We ran DFT-LDA on FeCoNi2B4 [Pm] (-3% uniaxial strain along [100]) and found that its density of states within about 0.2 eV of the Fermi level is 0.400 states/eV per atom.

We ran r²SCAN on Hf6NiGa2 [P-62m] and found that its volume is 19.1 Å³ per atom.

We ran SOGGA11 on Mn4Pt5 intermetallic [I4/mmm] and found that its density of states within about 0.2 eV of the Fermi level is 0.906 states/eV per atom, its spin polarisation near the Fermi level is 20.17 % and its largest spin moment on one atom is 3.510 μB.

When the gold sulfide AuS [P2_1/c] is calculated with r²SCAN, the shear modulus (Hill average) is 21.31 GPa, the Young's modulus (Hill average) is 56.35 GPa, the Poisson's ratio (Hill average) is 0.322, the longitudinal speed of sound in a polycrystal is 2.982 km/s, the transverse speed of sound in a polycrystal is 1.528 km/s and the elastic Debye temperature is 185.2 K.

When WAl4 intermetallic [I4/m] is calculated with DFT-LDA, the density of states within about 0.2 eV of the Fermi level is 0.506 states/eV per atom.

We ran HSE on the niobium palladium selenide Nb2PdSe4 [C2/m] and found that its energy of formation is -0.85 eV per atom.

When Rh3Zn2 [R-3m] is calculated with MACE-MPA-0 (machine-learned potential), the bulk modulus is 135 GPa.

When ordered Co2Sn0.5Ge0.5 [Pmc2_1] is calculated with r²SCAN, the net moment is 0.59 μB per atom.

When Ge4SiC [P3m1] ((0001)-plane biaxial strain: -3%) is calculated with GFN1-xTB (tight binding), the density of states within about 0.2 eV of the Fermi level is 0.150 states/eV per atom, the energy relative to the unstrained cell is 16.67 meV/atom and the mean in-plane stress, positive in tension is -4.857 GPa.

When Au6AgAl2 intermetallic [Fmmm] is calculated with PET-OMat-S (machine-learned potential), the volume is 17.3 Å³ per atom.

When La2S2Te [Immm] is calculated with rSCAN (remark: doubtful: it includes the strain energy of another functional's geometry), the energy of formation is -2.27 eV per atom.

When CO2 [Pbcn] is calculated with optB88-vdW, the volume is 13.8 Å³ per atom. As measured, CO2 (Pa-3) has a volume of 14.82 Å³/atom (150 K, diffraction).

We ran HSE on Pt2PbGa2 [P63/mmc] and found that its density of states within about 0.2 eV of the Fermi level is 0.281 states/eV per atom.

We ran PET-OMAD-S (machine-learned potential) on Mg5Sc3 intermetallic [Cmmm] and found that its volume is 22.5 Å³ per atom.

When Ni3AgSn2Sb [Cm] (at 12 GPa) is calculated with r²SCAN, the lattice constant a is 11.68 Å, the lattice constant b is 4.024 Å, the lattice constant c is 4.933 Å, the density is 9.652 g/cm³, the mean distance to the nearest neighbour is 2.476 Å and the shortest distance from Ni to its first shell of neighbours is 2.430 Å.

When the rubidium thallium indium chloride RbTlIn2Cl4 [P2/m] is calculated with DFT-LDA, the computed band gap is 1.83 eV.

We ran PET-OMat-S (machine-learned potential) on Y2Hf3ScRh6 [I4mm] and found that its bulk modulus is 137 GPa.

We ran r²SCAN on Hf4MgC2As [P-6m2] and found that its volume is 17.0 Å³ per atom.

When Na4CdAs2 [R-3m] (+2.4% biaxial strain in the (0001) plane, other dimensions held) is calculated with r²SCAN, the mean electron mass is 0.18 electron masses.

We ran GGA-PBEsol on the nickel carbide Ni3C [R-3c] and found that its density of states within about 0.2 eV of the Fermi level is 0.650 states/eV per atom.

We ran r²SCAN on the cobalt silver sulfide Co2AgS4 [Fd-3m] and found that its volume is 16.3 Å³ per atom.

We ran r²SCAN on the sodium indium bismuth chloride Na2InBiCl6 [R3] and found that its energy of formation is -1.48 eV per atom.

When the scandium lead tantalum oxide ScPb2TaO6 [P2_1/c] is calculated with r²SCAN, the mean electron mass is 0.36 electron masses.

We ran GGA-PBEsol on the lithium copper zirconium telluride LiCu3ZrTe4 [P-43m] and found that its elastic constant C44 is 14.04 GPa, its median energy of the optical transitions is 3.678 eV, its Poisson's ratio (Hill average) is 0.338, its longitudinal speed of sound in a polycrystal is 3.311 km/s, its transverse speed of sound in a polycrystal is 1.640 km/s and its elastic Debye temperature is 186.9 K.